| Crystal | Symmetry | Case | lab value | Functional | Computed band gap [eV] |
|---|---|---|---|---|---|
| Ba2HfO4 | I4/mmm | - | - | PBEsol | 3.36 |
| Na8Si7O18 | R-3m | - | - | HSE06 | 6.50 |
| ScNbN2 | P63/mmc | - | - | HSE06 | 0.43 |
| Gd8IrTa7O32 | C2 | - | - | HSE06 | 1.86 |
| Mg2IrGa | F-43m | - | - | HSE06 | 0.00 |
| Y7BeIr16O48 | P31m | - | - | r2SCAN | 0.00 |
| BaCa10Y2Hf16Cu6Te12Se | P4/mmm | - | - | r2SCAN | 0.00 |
| cubic GeTe | Fm-3m | - | GeTe (amorphous): optical gap = 0.7 eV (298 K, Tauc extrapolation, optical absorption) | HSE06 | 0.42 |
| NiIrP6 | C2/m | - | - | r2SCAN | 0.00 |
| CuInO3 | Cmcm | no spin | - | r2SCAN | 0.44 |
| RaWS4 | P4/nbm | - | - | DD-RSH-CAM with spin-orbit coupling | 2.93 |
| KSbF5 | P1 | - | - | DD-RSH-CAM with spin-orbit coupling | 8.00 |
| cubic Zn2Ti3O8 | - | - | - | r²SCAN+U | 3.26 |
| ZrAs2O7 | P21 | - | - | DD-r²SCANH with spin-orbit coupling | 8.22 |
| Fe3Co7 | R-3m | - | - | r2SCAN | 0.00 |
| Cu2HgSnSe2S2 | C2 | - | - | HSE06 | 0.59 |
| LaBiO2Te | I4mm | - | - | r²SCAN+rVV10 | 1.19 |
| V6MoSe14 | R3 | - | - | r²SCAN+D4 | 0.19 |
| Li2PbO3 | C2/c | - | - | G0W0 with spin-orbit coupling | 2.56 |
| ordered Hg0.8Cd0.2S | R3m | - | - | HSE06+D3 | 0.67 |
| ordered Rb0.5Na0.5LuO2 | P63/mmc | - | - | r2SCAN | 4.20 |
| Rb3Bi2(PO4)3 | Ia-3d | - | - | HSE06 | 3.78 |
| Pb2ZrO6 | P42/mnm | - | - | HSE06 | 2.26 |
| Lu7InCr12O48 | C2 | - | - | r2SCAN | 2.27 |
| LaOI | P4/nmm | - | band gap = 4.82 eV (powder, diffuse reflectance) | HSE06 | 4.70 |
| LaAgBiSb3O11 | P23 | - | - | HSE06 | 2.16 |
| ZnP2Cl | P21/c | - | - | HSE06 | 2.39 |
| BaPb8V6O24 | P-3m1 | - | - | HSE06 | 4.32 |
| Ca4SnSe2S3 | R-3m | - | - | DD-r²SCANH with spin-orbit coupling | 2.52 |
| PbZn8Sn3O16 | P2 | - | - | HSE06 | 2.80 |
| Lu6PtCl10 | P-1 | - | - | HSE06 | 1.40 |
| Ca7BeNb8F48 | R3m | - | - | HSE06 | 1.07 |